Computed values

SnGe2 (I4/mmm) / PBE / volume per atom: 22.0 Å3/atom
tetragonal IrWO6 (P4/mmm), under uniaxial strain of +1.2% in the [001] direction / PBEsol / volume per atom: 13.6 Å3/atom
T′-phase lanthanum copper oxide / MACE-MPA-0 (machine-learned potential) / volume per atom: 14.7 Å3/atom; vs lab value: La2CuO4 (Cmce): volume 13.58 Å³/atom (diffraction)
trigonal Sn2CuCo (P-3m1), biaxially strained by -1% in the (11-20) plane / r2SCAN / volume per atom: 17.4 Å3/atom
tetragonal Cd2SSe (P-4m2) / r²SCAN+D3(BJ) / volume per atom: 26.6 Å3/atom
rhombohedral CoMnS2 (R-3m) / PBEsol / volume per atom: 13.5 Å3/atom
trigonal magnesium silicon nitride (P3m1) / r2SCAN / volume per atom: 10.8 Å3/atom
trigonal W3Ta2C2N3 (P3m1), biaxially strained by +1% in the (0001) plane / PBE / volume per atom: 10.7 Å3/atom